Simulation summary

* pyrite-type SnO₂, Mo at the Sn position (MoSn), Mo doping level: 25%: r2SCAN+SOC calculated largest energy gap near the Fermi level 1.131 eV, calculated energy of the lowest unoccupied state relative to the highest occupied state 0.000 eV [lab value: SnO2 (P42/mnm): band gap = 3.7 eV (n-type)]
* triclinic Sr₂MgMoO₆: r²SCAN calculated largest energy gap near the Fermi level 2.568 eV, calculated energy of the lowest unoccupied state relative to the highest occupied state 2.568 eV [lab value: optical gap = 2.7 eV (at room temperature, from the onset of optical absorption)]
* CuHg2BSe4 in #82, Zn-on-B substitution, 1 out of 5: HSE06 calculated largest energy gap near the Fermi level 0.720 eV, calculated energy of the lowest unoccupied state relative to the highest occupied state 0.000 eV
* monoclinic BaMgB₂O₅ in C2, Rb at the Ba position (RbBa), sublattice concentration 1/6: DSH calculated largest energy gap near the Fermi level 6.267 eV, calculated energy of the lowest unoccupied state relative to the highest occupied state 1.349 eV, net magnetic moment of the simulation cell (spin only) 1 μB, largest on-site spin moment 0.321 μB
* Hf2ZrS2Se4 in P3m1: LDA calculated largest energy gap near the Fermi level 0.280 eV, calculated energy of the lowest unoccupied state relative to the highest occupied state 0.280 eV
* petedunnite (CaZnSi₂O₆): HSE06 calculated largest energy gap near the Fermi level 6.150 eV, calculated energy of the lowest unoccupied state relative to the highest occupied state 6.150 eV
* triclinic Pt₃SnSeS₇ in P1, P at the S position (PS) (site 2 of 7), sublattice concentration 1/28: rVV10 calculated largest energy gap near the Fermi level 0.274 eV, calculated energy of the lowest unoccupied state relative to the highest occupied state 0.000 eV
* monoclinic SrGeN₂ in P2₁/c, neutral O interstitial defect (Oᵢ), cell size N_atoms = 32: DD-r2SCANH calculated largest energy gap near the Fermi level 4.484 eV, calculated energy of the lowest unoccupied state relative to the highest occupied state 4.484 eV
* monoclinic PbN₃Cl in P2₁/m, neutral missing N atom (VN) (site 3 of 3), cell size N_atoms = 40: r²SCAN calculated largest energy gap near the Fermi level 2.520 eV, calculated energy of the lowest unoccupied state relative to the highest occupied state 0.458 eV
* Mg2Pb3S5 in C2/m, Bi substituting for Pb (site 1 of 2), 1 in 12: r²SCAN (remark: doubtful) calculated largest energy gap near the Fermi level 0.580 eV
* triclinic ordered In₀.₅Al₁.₅BAs₃ in P1, Ga at the Al position (GaAl) (site 2 of 3), sublattice concentration 1/6: HSE06 calculated largest energy gap near the Fermi level 0.548 eV, calculated energy of the lowest unoccupied state relative to the highest occupied state 0.548 eV
* Al3B2As5 in R3m, neutral B vacancy (site 1 of 2), 70-atom cell: HSE06 (remark: doubtful: the cells may differ in a second way, such as a distortion that only some of them made, so their differences needn't come from the stated change) calculated largest energy gap near the Fermi level 0.953 eV